DFT results

compound & space group & system & theory & remark & result & experimental value \\
\hline
MnHgCl2 & #12 & - & HLE17 & - & highest spin magnetic moment among all atomic sites 4.595 μB & - \\
MnGeBr4 & #12 & lattice fixed to that of MnGeCl4 & HSE06 & - & highest spin magnetic moment among all atomic sites 4.599 μB & - \\
CrIBr2 & #5 & FM & rVV10 & - & highest spin magnetic moment among all atomic sites 2.910 μB & - \\
Ni4B & #166 & - & WC & - & highest spin magnetic moment among all atomic sites 0.408 μB & - \\
LaFeO3 & #167 & - & HSE06 & - & highest spin magnetic moment among all atomic sites 4.245 μB & LaFeO3 (Pnma): ordered moment = 3.77 μB (powder, for Fe, time-of-flight neutron diffraction) \\
Ca2MgRhO6 & #148 & (0001) in-plane biaxial strain of -1.2% & r2SCAN & not the ground state & highest spin magnetic moment among all atomic sites 1.477 μB; E_strained − E_unstrained 3.419 meV per atom; mean biaxial stress (tension positive) -3.718 GPa & - \\
AuCu3-type PuAl3 & - & - & LDA & doubtful: the result may have an error that comes from the set-up or the analysis & highest spin magnetic moment among all atomic sites 4.741 μB & - \\
Na3MnO4 & #121 & - & DD-RSH-CAM & - & highest spin magnetic moment among all atomic sites 2.617 μB & - \\
Mg3CoO4 & #65 & - & PBEsol & - & highest spin magnetic moment among all atomic sites 2.529 μB & - \\
TiVO4 & #109 & [100] axis strained by +2%, remaining dimensions unchanged & HSE06 & - & highest spin magnetic moment among all atomic sites 1.022 μB & - \\
HfMnO4 & #14 & - & LMBJ & - & highest spin magnetic moment among all atomic sites 2.528 μB & - \\
Ca2RuCuO6 & #146 & - & r2SCAN & doubtful & highest spin magnetic moment among all atomic sites 1.622 μB & - \\
LaCrCl2F4 & #139 & (001) in-plane biaxial strain of +1% & r²SCAN+rVV10 & - & highest spin magnetic moment among all atomic sites 2.546 μB; orbital moment of the most magnetic element -0.030 μB; E_strained − E_unstrained 2.783 meV per atom; mean biaxial stress (tension positive) 1.906 GPa & - \\
MnAs2O6 & #162 & ↑↑ spin arrangement & WC & - & highest spin magnetic moment among all atomic sites 4.525 μB & - \\
CdI2-type VTe2 & - & AFM stacking of FM (10-10) layers & HSE06+D3(BJ) & - & highest spin magnetic moment among all atomic sites 1.743 μB & - \\
C8H5NiS5 & P21 & at 3 GPa & HISS & - & highest spin magnetic moment among all atomic sites 0.613 μB & - \\
FePd4Au & #47 & +−+− spin arrangement & mBEEF & - & highest spin magnetic moment among all atomic sites 3.501 μB; energy relative to the FM-initialized state 120.7 meV per Fe atom & - \\
β-Co2P2O7 & - & ↑↑ spin arrangement & HSE06 & - & highest spin magnetic moment among all atomic sites 2.756 μB & - \\
Li2InNiF8 & #65 & - & LDA+U & - & highest spin magnetic moment among all atomic sites 2.294 μB & - \\
HfZrVTe6 & #8 & AFM stacking of FM (010) layers & HSEsol & - & highest spin magnetic moment among all atomic sites 2.042 μB & - \\
H4NiO2Br2 & #12 & - & HSE06 & - & highest spin magnetic moment among all atomic sites 1.659 μB & - \\
PdRuF6 & #148 & - & r2SCAN & - & highest spin magnetic moment among all atomic sites 1.566 μB & - \\
FeCr2SnO6 & R3 & - & HSE06 & - & highest spin magnetic moment among all atomic sites 3.721 μB & - \\
Li3CeSb2 & #164 & +3.6% [11-20]/[1-100] shear strain & PBEsol & - & highest spin magnetic moment among all atomic sites 0.876 μB; E_strained − E_unstrained 3.537 meV per atom; shearing stress (τ) 1.460 GPa & - \\
SrIrPdO6 & P312 & - & N12 & - & highest spin magnetic moment among all atomic sites 1.295 μB & - \\
CsScMnI6 & #149 & (0001) in-plane biaxial strain of -1.5% & PBEsol & - & highest spin magnetic moment among all atomic sites 4.303 μB; magnetocrystalline anisotropy energy (positive for an easy axis) 0.002 meV per atom; MCA energy density (+ easy axis, − easy plane) 0.009 MJ/m³; orbital moment of the most magnetic element 0.029 μB; E_strained − E_unstrained 1.419 meV per atom; mean biaxial stress (tension positive) -0.326 GPa & - \\
rutile MoO2 & P42/mnm & - & LDA & - & highest spin magnetic moment among all atomic sites 0.000 μB & - \\
Fe7Sn7F34 & C2/m & on the lattice of Fe7Pb7F34 & PBEsol+SOC & - & highest spin magnetic moment among all atomic sites 4.115 μB; largest magnitude of the atomic orbital moment μ_L 0.131 μB & - \\
SrCuCrS3 & #11 & ↑↑ spin arrangement & LDA (VWN)+U & - & highest spin magnetic moment among all atomic sites 2.944 μB & - \\
Fe6GeO8 & #225 & at 6 GPa & r2SCAN & - & highest spin magnetic moment among all atomic sites 2.024 μB & - \\
CsMnCl3 & Pm-3m & - & HSE06 & - & highest spin magnetic moment among all atomic sites 4.528 μB & - \\
MgV2O5 & #63 & uniaxial strain ε = +1.2% along [001] & vdW-DF-cx & - & highest spin magnetic moment among all atomic sites 0.990 μB & - \\